Formula	Symmetry	System	Method	V/N [Å3/atom]	experimental value
W	Pm-3n, no. 223	-	GFN1-xTB (tight binding)	17.7	volume 16.42 Å³/atom (diffraction)
Ba2 La1 O6 Ta1	C2/m, no. 12	-	DFT-r2SCAN	16.2	-
rhombohedral graphite (C)	-	pressure: 4 GPa	DFT (LDA)	7.8	C (R-3m) at ambient pressure: volume 8.74 Å³/atom (diffraction)
LaZnSi	P-6m2	-	DFT-HSE06	22.7	-
Al2 O4 Sr1	P2_1/m, no. 11	-	rigid-ion Morse (force field)	11.1	Al2 O4 Sr1 (P21): volume 13.71 Å³/atom (diffraction)
I3 O1 Sb1	C2/m, no. 12	-	rev-vdW-DF2	31.6	-
La1 Mg2 P3 Zn1	P6_3/mmc, no. 194	-	PET-OMAD-S+D3(BJ) (machine-learned potential)	21.4	-
stannite Cu2ZnGeSe4	-	-	DFT (LDA)	20.9	volume 21.73 Å³/atom (diffraction)
Au5Sn	R32	+1.5% biaxial strain in the (0001) plane	DFT-r2SCAN	18.6	unstrained Au5Sn (R32): volume 17.88 Å³/atom (diffraction)
Cs2 F1 N2	C2/m, no. 12	-	DFT-PBEsol	25.0	-
Bi1 Pb2 Se6 Ti1	R-3, no. 148	-2% (0001) biaxial strain	DFT-PBEsol	27.2	-
Co1 Gd1 Pb1 Si2	Aem2, no. 39	pressure: 7.5 GPa	DFT-HSE06	17.5	-
Hf2 O8 Ti1 V1	Pmm2, no. 25	+0.8% [010] uniaxial strain	DFT-PBEsol	12.4	-
nitronium nitrate (N2O5)	P6_3/mmc, no. 194	pressure: 2 GPa	MACE-MPA-0+D3(BJ) (machine-learned potential)	11.5	N2O5 (P63/mmc) at ambient pressure: volume 11.89 Å³/atom (diffraction)
MgLa2	I4/mmm	at 1.5 GPa	DFT-r2SCAN	31.7	-
C1 Si6 Ta10	P-31m, no. 162	-	DFT-PBEsol	14.9	-